We ran HSE06@PBE on low-cristobalite GaPO₄ and found that its calculated Eg is 6.71 eV. In the lab, GaPO4 (P3121) shows a band gap of 7.1 eV.